Calculated properties

Task: estimate the PBEsol result for GaPtV (Cmcm) (-3% uniaxial strain along [010]).
Answer: cell volume per atom 14.1 A^3/atom

Q: What does LDA give for NbHfF6 (Fm-3m) (remark: doubtful: a missing or small moment may come from starting with too little spin, or none)?
A: The density of states N(E) averaged over approximately E_F ± 0.2 eV is 1.271 states/eV per atom.

Task: estimate the HSE06 result for Al4ScY3 (Im-3m) (remark: doubtful: it includes the strain energy of another functional's geometry).
Answer: E_f -0.47 eV/atom

In the lab, Ca2Sb2O7 (Fd-3m) shows a volume of 12.27 Å³/atom (diffraction).
Task: estimate the r2SCAN result for Ca2Sb2O7 (P2_1).
Answer: cell volume per atom 12.8 A^3/atom

Task: estimate the PBEsol result for Pt2LaGeSb (P4/nmm).
Answer: density of states N(E) averaged over approximately E_F ± 0.2 eV 0.364 states/eV per atom

Task: estimate the PBEsol result for CuAg2NiO4 (P2/m) (+1% biaxial strain in the (001) plane, other dimensions held) (remark: doubtful).
Answer: energy relative to the unstrained structure 1.731 meV atom⁻¹ and average in-plane normal stress (+ tensile, − compressive) 2.863 GPa

Task: estimate the HSE06+D3 result for H3Se2 (P1) (at 3 GPa).
Answer: electron band mass 0.34 m_e

Task: estimate the rev-vdW-DF2 result for AsS3F (Pc) (on the lattice of PS3F).
Answer: directional harmonic mean hole mass ⟨1/m_h*⟩⁻¹ 0.391 m_e

Q: What does r2SCAN give for La4GeAsTe2 (P2/m) (+1% biaxial strain in the (010) plane, other dimensions held)?
A: The mean distance to the closest neighbouring atom is 3.149 angstrom, the minimum first-shell coordination distance d_min of Te is 3.323 angstrom and the d_max from Te to its first coordination shell is 3.362 angstrom.

Q: What does PBEsol+D3(BJ) give for Bi5InCa2 (I4/mmm)?
A: The density of states N(E) averaged over approximately E_F ± 0.2 eV is 0.525 states/eV per atom.

Task: estimate the PET-OMat-S (machine-learned potential) result for PbGe3Te4 (R3m).
Answer: cell volume per atom 31.2 A^3/atom

Task: estimate the GAM result for VNiO4 (Imma) (+2.4% biaxial strain in the (001) plane, other dimensions held).
Answer: density of states N(E) averaged over approximately E_F ± 0.4 eV 0.499 states/eV per atom, spin polarisation of the electronic states near the Fermi level -17.49 % and largest single-site spin moment (m_max) 1.046 μB